Q: What does revPBE give for fcc cobalt (+1.5% uniaxial strain along [111])?
A: The DOS within ~0.2 eV of E$_F$ is 1.167 states/eV per atom, the average band velocity magnitude at E$_F$ is 3.732 10⁵ m/s, the degree of spin polarisation around E$_F$ is -73.90 % and the maximum atom-resolved spin moment is 1.753 μ_B.
Experiment gives Co (cubic close-packed (fcc), nanocrystalline, Fm-3m) an ordered moment of 1.8 μB (film, 21.6 nm, for Co, 300 K, SQUID magnetometry).

Q: What does PBE give for LuBiGa2O6 (P-3m1)?
A: The conduction-band effective mass is 0.38 m_0.

Q: What does SevenNet-0 (machine-learned potential) give for Sc2InGaO6 (P-3m1) (-1% biaxial strain in the (0001) plane)?
A: The E(ε) − E(0) is 3.062 meV atom⁻¹ and the average in-plane stress (σ$_{xx}$ + σ$_{yy}$)/2 (tensile > 0) is -3.947 GPa.

Task: estimate the r²SCAN result for CdMnSe2 (Pm).
Answer: net spin moment 0.00 μB per atom

Task: estimate the HSE06 result for NaFeO2 (C2/m).
Answer: calculated bandgap energy 2.91 eV

Task: estimate the PBEsol result for GeSi$_2$C$_2$Sn (P3m1) (+3.6% biaxial strain in the (0001) plane).
Answer: calculated bandgap energy 0.00 eV

Task: estimate the BLYP result for rock-salt hafnium nitride.
Answer: formation energy -1.65 eV per atom
Experimentally, it has a formation enthalpy of -373.6 kJ/mol, or -1.936 eV/atom (298.15 K).

Q: What does PET-OMat-S (machine-learned potential) give for HfTiSi4 (F222)?
A: The volume is 15.3 Å^3/atom.

Q: What does r²SCAN give for Pt$_3$PdGeSi$_3$ (Pm) (+1.5% biaxial strain in the (100) plane)?
A: The volume is 15.6 Å^3/atom.

Q: What does PBE give for CoAuNi$_2$Ge$_4$ (Pm)?
A: The volume is 14.9 Å^3/atom.

Q: What does PBEsol give for B2 ZnLa?
A: The bulk modulus B$_0$ is 53 GPa.

Q: What does PBE give for HfTiV$_2$O$_8$ (Pm) (+2.4% biaxial strain in the (010) plane)?
A: The maximum atom-resolved spin moment is 1.037 μ_B.

Q: What does PBE give for MnGa$_2$O$_4$ (manganese gallate) (Fd$\bar{3}$m) (remark: not the ground state)?
A: The maximum atom-resolved spin moment is 4.488 μ_B.
When MnGa2O4 (Fd-3m) is measured, the ordered moment is 3.6 μB (cubic, for Mn, 4.2 K).

Task: estimate the PET-MAD-S 1.6+D3(BJ) (machine-learned potential) result for SiGeN$_2$O (Cc) (+1% uniaxial strain along [100]).
Answer: volume 12.7 Å^3/atom

Task: estimate the PET-OMAD-S (machine-learned potential) result for MgPtAgGa (F$\bar{4}$3m).
Answer: formation energy -0.36 eV per atom

Q: What does LDA give for SrSnBr$_4$ (P4/nmm)?
A: The conduction-band effective mass is 0.53 m_0.

Task: estimate the PBEsol result for SrCaRu$_2$O$_6$ (Imm2).
Answer: volume 11.6 Å^3/atom

Task: estimate the SevenNet-0 (machine-learned potential) result for Rb2SrCaBr6 (P21/c) (remark: without LO-TO splitting).
Answer: highest optical phonon frequency at Γ 183 cm⁻¹

Task: estimate the r²SCAN result for a sheet of SnPtSe4.
Answer: calculated E$_g$^dir 1.490 eV

Task: estimate the PBEsol result for Mo$_9$PtTiCu (P4mm).
Answer: formation energy 0.11 eV per atom

Q: What does PET-OMat-S (machine-learned potential) give for KPb$_2$Br$_5$ (I4/mcm)?
A: The formation energy is -1.27 eV per atom.

Task: estimate the PBE result for CdZnSeTe (Pmm2) (-1.6% biaxial strain in the (100) plane).
Answer: longest Zn–X distance (X = first-shell neighbor) 2.638 angstrom and out-of-plane strain ε$_⊥$ for the (100) orientation 1.383 %

Q: What does PBE give for MgZnO$_2$ (Pmn2$_1$) (-2.4% uniaxial strain along [001])?
A: The a-axis lattice constant is 3.323 angstrom, the b-axis lattice constant is 11.46 angstrom, the lattice constant c is 5.102 angstrom, the ρ is 4.157 g/cm3, the mean distance to the closest neighbouring atom is 1.988 angstrom and the shortest center-to-vertex distance in the O coordination polyhedron is 1.978 angstrom.

Q: What does revTPSS give for C15 TaV$_2$?
A: The DOS within ~0.2 eV of E$_F$ is 1.273 states/eV per atom.